{"compound": "Zr2Re3Os", "space_group": "R-3", "system": "(11-20) surface", "method": "r2SCAN meta-GGA", "surface energy [J/m2]": 2.85}
{"compound": "CoNi₄Cu₁₁", "space_group": "R-3m", "method": "r2SCAN meta-GGA", "bulk modulus [GPa]": 180}
{"compound": "Ag₂ZnCl₄", "space_group": "Fd-3m", "method": "r2SCAN meta-GGA", "density [g/cm³]": 4.37, "energy above competing phases [meV/atom]": 10, "cohesive energy [eV/atom]": 2.70}
{"compound": "LaMgGe", "space_group": "P4/nmm", "method": "r2SCAN meta-GGA", "shear modulus [GPa]": 43, "Young's modulus [GPa]": 104}
{"compound": "Y₃Pa₃Ge₂Si₉", "space_group": "Imm2", "method": "r2SCAN meta-GGA", "volume [Å³/atom]": 19.6}
{"compound": "Sr6Mg3Cd12As14", "space_group": "P-3", "system": "element: Mg", "method": "a learned potential, harmonic, on a structure that the potential relaxed and DFT didn't", "lowest optical phonon at Γ (negative if imaginary) by a learned potential [cm⁻¹]": 54, "highest phonon at Γ without the LO shift by a learned potential [cm⁻¹]": 265, "lowest phonon among the waves that double the cell (negative if imaginary) by a learned potential [cm⁻¹]": 35, "most imaginary phonon (negative, or 0 if there is none) by a learned potential [cm⁻¹]": 0, "top of the phonon spectrum by a learned potential [cm⁻¹]": 269, "mean phonon frequency by a learned potential [cm⁻¹]": 130}
{"compound": "CuMg₂₄Cd₇O₃₁F", "space_group": "Cm", "method": "r2SCANh", "computed band gap with spin-orbit coupling [eV]": 2.02, "density [g/cm³]": 3.97, "energy above competing phases [meV/atom]": 129}
{"compound": "SiSe", "space_group": "C2/m", "system": "(100) surface", "method": "r2SCAN+rVV10", "ionization potential [eV]": 5.45}
{"compound": "AgMgAlS₃", "space_group": "Cc", "method": "HSE06 hybrid DFT", "computed band gap [eV]": 3.47}
{"compound": "Ba4Sr5Mn8TiO27", "space_group": "R3m", "method": "r2SCAN meta-GGA", "volume [Å³/atom]": 12.8}
{"compound": "SnIr₈Si₁₃S₁₁", "space_group": "P1", "method": "r2SCAN meta-GGA", "formation energy [eV/atom]": -0.62}
{"compound": "Zr₃Pd₄P₃(201) surface", "space_group": "Pnma", "method": "r2SCAN meta-GGA", "work function [eV]": 3.83}
{"compound": "CaO₂", "space_group": "C2/c", "system": "nonmagnetic calculation", "method": "r2SCAN meta-GGA", "volume [Å³/atom]": 12.3}
{"compound": "Li₄La₂BeSiO₈", "space_group": "P-42m", "method": "HSE06 hybrid DFT", "computed band gap [eV]": 5.87}
{"compound": "Ag₂SnF₈", "space_group": "C2/m", "method": "r2SCAN meta-GGA", "shear modulus [GPa]": 14, "Young's modulus [GPa]": 37}
{"compound": "In₂O₃", "space_group": "C2/m", "method": "r2SCAN meta-GGA", "magnetic moment [μB/atom]": 0.00}
{"compound": "HfCoP(013) surface", "space_group": "Pnma", "system": "nonmagnetic calculation", "method": "r2SCAN meta-GGA", "work function [eV]": 3.96}
{"compound": "RuSbS", "space_group": "Pbca", "method": "r2SCAN+rVV10", "shear modulus [GPa]": 102, "Young's modulus [GPa]": 249}
{"compound": "CsSe₄S₅", "space_group": "P-1", "method": "r2SCAN+rVV10", "mean surface energy of the equilibrium shape [J/m²]": 0.20, "share of the equilibrium shape on its main form of face [%]": 28, "flatness of the equilibrium shape": 1.12, "elongation of the equilibrium shape": 1.5, "formation energy of a 5 nm particle [eV per atom]": -0.179}
{"compound": "Mg4CdO5", "space_group": "I4/m", "method": "HSE06 hybrid DFT", "volume [Å³/atom]": 10.2}
{"compound": "ZrIr", "space_group": "Pnma", "system": "(101) surface", "method": "r2SCAN meta-GGA", "work function [eV]": 3.35}
{"compound": "Sc₃AsS₃", "space_group": "I4₁32", "method": "HSE06 hybrid DFT", "computed least direct gap [eV]": 0.77, "computed band gap with spin-orbit coupling [eV]": 0.70}
{"compound": "MgMo₂Si₂", "space_group": "P4/mbm", "method": "r2SCAN meta-GGA", "volume [Å³/atom]": 14.5}
{"compound": "CuMg₄O₅(116) surface", "space_group": "C2", "method": "r2SCAN+U", "surface energy [J/m2]": 1.01}
{"compound": "V12ReOs3", "space_group": "Pm-3m", "method": "GGA-PBEsol", "bulk modulus [GPa]": 264}
{"compound": "SmMnSi2", "space_group": "Cmcm", "system": "(061) surface", "method": "r2SCAN meta-GGA", "surface energy [J/m2]": 1.17}
{"compound": "Ge₅O(AsO₄)₆", "space_group": "P-31c", "method": "r2SCAN+rVV10", "density [g/cm³]": 3.92, "energy above competing phases [meV/atom]": 56, "cohesive energy [eV/atom]": 4.53}
{"compound": "MgZnTeSe", "space_group": "R3m", "method": "HSEsol", "computed band gap [eV]": 2.45}
{"compound": "Sr₄Mg₂Sb₂S₃", "space_group": "P-3m1", "method": "r2SCAN+rVV10", "volume [Å³/atom]": 28.5}
{"compound": "Al2Mo3O12", "space_group": "Pbcn", "method": "HSE06 hybrid DFT", "formation energy [eV/atom]": -2.31}
{"compound": "Zr₆Tc₃Ni₁₃Si₇", "space_group": "R3m", "method": "r2SCAN meta-GGA", "density [g/cm³]": 7.80, "energy above competing phases [meV/atom]": 46, "cohesive energy [eV/atom]": 5.75, "states at Fermi level [per eV per atom]": 0.64}
{"compound": "Y₁₄H₃O₁₄F₁₁", "space_group": "R3", "system": "site: Y1", "method": "an estimate of Ce³⁺'s light (PBEsol ΔSCF and a learned potential's force constants)", "estimated Stokes shift of Ce³⁺ [eV]": 0.20, "estimated width of each of Ce³⁺'s two emission bands at 300 K [meV]": 231}